DFT results

formula	space group	theory	B_0 [GPa]	observed
Al₁₀Sr₃Si₂	I4/mmm	r2SCAN	60	-
Pt₅₀Cs	I4/m	r2SCAN	235	-
rubidium metatitanate (Rb₂TiO₃)	Cmcm	r2SCAN	39	-
NiMg₂O₃	C2/m	r2SCAN+U	181	-
Ga₃Co₄Mn	Pmmm	r2SCAN	170	-
WTaCN	Cm	r2SCAN	374	-
lithium orthovanadate (Li₃VO₄)	Pmn2₁	r2SCAN+U	70	-
NiU2O6	P321	r2SCAN+U	151	-
Co₂La₂SrO₆	C2/m	r2SCAN+U	103	-
Al2CS	P-3m1	r2SCAN+rVV10	60	-
δ′-Ti2N	I41/amd	r2SCAN	193	-
cadmium phosphite (CdHPO₃)	R3̄	r2SCAN	67	-
In₃MgAs₃Te	R3m	r2SCAN+rVV10	54	-
ferric oxide (Fe₂O₃)	Pbca	r2SCAN+U	208	Fe2O3 (R-3c): bulk modulus 231 GPa (powder, X-ray diffraction under hydrostatic compression below 30 kbar)
TaHf₂O₅N	P2₁/c	r2SCAN	246	-
SnCu₄Mn	F4̄3m	r2SCAN	126	-
Al₂GaZn₄Li₃Si₁₀S₁₀	C2/m	r2SCAN+rVV10	68	-
Cu₂Nd₂O₅	Pbam	r2SCAN	146	-
ZrNb7In20	Amm2	r2SCAN	97	-
Ba2CaSc4In3O2	I4/mmm	r2SCAN	43	-
Ti₃Sc₂CN₄	Cmcm	r2SCAN	249	-
Sn₃Zn₂CdN₆	Pc	r2SCAN+rVV10	148	-
Bi₃LaS₆	P2₁/m	r2SCAN+rVV10	47	-
Mn6B5C	Amm2	r2SCAN	243	-
Pt₂Pd₅IrCo₂	P4/mmm	r2SCAN	214	-
ordered SnSe₀.₇₅S₁.₂₅	Cm	r2SCAN+rVV10	45	-
Gd3SiON3H2	Cmc21	r2SCAN	109	-
TiFeSi2	Pbam	r2SCAN	166	-
Mg6B14O26(SO4)	F23	r2SCAN	156	-
Ga₁₈YGdB₄N₂₄	P1	r2SCAN	199	-
Cu13Se2S5	P21	r2SCAN	75	-
LiGaSe2	Pmc21	r2SCAN+rVV10	42	-